DFT results

IrCu4 (space group Immm, orthorhombic) by DFT-PBEsol -> V/N 12.1 A^3/atom
cubic BaTiO3 (space group Pm-3m) by rigid-ion Morse (force field) -> V/N 12.8 A^3/atom [experimental value: volume = 12.86 Å³/atom (diffraction)]
ScAgGa (space group P-6m2, hexagonal) by DFT-r2SCAN -> V/N 18.4 A^3/atom
SnHfO4 (space group Cc) by SCAN -> V/N 28.9 A^3/atom
InLaS2 (space group R-3m, rhombohedral) by AM05 -> V/N 27.0 A^3/atom
Zr3Ti3CoSeS (space group P-6, hexagonal) by DFT (LDA) -> V/N 15.9 A^3/atom
B2 PdIn, +1.2% (110) biaxial strain by PET-OMat-S (machine-learned potential) -> V/N 18.3 A^3/atom
InBi (space group P4/nmm, tetragonal), +2% strain applied along the [110] axis by DFT-PBEsol -> V/N 29.3 A^3/atom [experimental value: unstrained InBi (P4/nmm): volume = 29.88 Å³/atom (diffraction)]
Mn14CrCo (space group P4/mmm, tetragonal), at 4 GPa by MACE-MPA-0 (machine-learned potential) -> V/N 10.9 A^3/atom
Rb4HfS4 (space group I-42m, tetragonal) by DFT-r2SCAN -> V/N 44.9 A^3/atom
V5WRu4 (space group P4/mmm, tetragonal) by rev-vdW-DF2 -> V/N 13.6 A^3/atom
Pd2MnGa (space group Fm-3m), at 5 GPa by MACE-MPA-0 (machine-learned potential) -> V/N 14.5 A^3/atom
LaIr2In2 (space group I4/mmm, tetragonal) by SevenNet-l3i5 (machine-learned potential) (remark: doubtful: it relaxed to a cell whose proportions differ from the given one's by over 8%) -> V/N 22.6 A^3/atom
Li2Cu2O3 (space group I41/amd, tetragonal) by MACE-MPA-0 (machine-learned potential) -> V/N 12.4 A^3/atom
Na2MoF6 (space group P-31m), -0.75% biaxial strain in the (10-10) plane by PET-OMat-S (machine-learned potential) -> V/N 14.1 A^3/atom
Co2NiAl (space group Fm-3m, cubic), +1.6% strain applied along the [111] axis by DFT-PBEsol -> V/N 11.0 A^3/atom
Nd2MnO4 (space group I4/mmm, tetragonal) by DFT-r2SCAN -> V/N 14.0 A^3/atom
HAlSeO5 (space group C2/c) by DFT-PBEsol -> V/N 10.5 A^3/atom
AlBiO3 (space group C2/m, monoclinic) by N12 -> V/N 11.9 A^3/atom
ordered Sn0.5Ge0.5 (space group C2/m, monoclinic), -3.6% (010) biaxial strain by GFN1-xTB (tight binding) -> V/N 18.5 A^3/atom
ordered Al4.5Ga1.5N (space group P-3m1, trigonal) by HSEsol -> V/N 15.5 A^3/atom
HgIn2O4 (space group Fd-3m, cubic) by DFT-r2SCAN -> V/N 14.4 A^3/atom
CoFe3N4 (space group Fmm2, orthorhombic) by DFT-PBEsol -> V/N 9.2 A^3/atom
Ti5Ta (space group Amm2, orthorhombic) by EAM (force field) -> V/N 17.8 A^3/atom
TaNbVN3 (space group P3m1, trigonal) by DFT-r2SCAN -> V/N 10.1 A^3/atom
AgGaP2Se6 (space group P-31c, trigonal), +0.5% (0001) biaxial strain by HSE06+D3 -> V/N 24.2 A^3/atom [experimental value: unstrained AgGaP2Se6 (P-31c): volume = 23.44 Å³/atom (diffraction)]
Ba2Li6In (space group P-3m1, trigonal) by HISS -> V/N 29.5 A^3/atom
MgTlAlTe4 (space group I-4, tetragonal) by DFT (LDA) -> V/N 32.4 A^3/atom
ScPtAuAl (space group F-43m, cubic) by DFT-PBEsol -> V/N 16.5 A^3/atom
Ca2CuAgNiO2S2 (space group I-4m2) by DFT-PBEsol -> V/N 14.4 A^3/atom
Nb2AlC MAX phase by PET-MAD-S 1.6 (machine-learned potential) -> V/N 14.5 A^3/atom
YWN3 (space group P21/m) by SCAN+rVV10 -> V/N 15.4 A^3/atom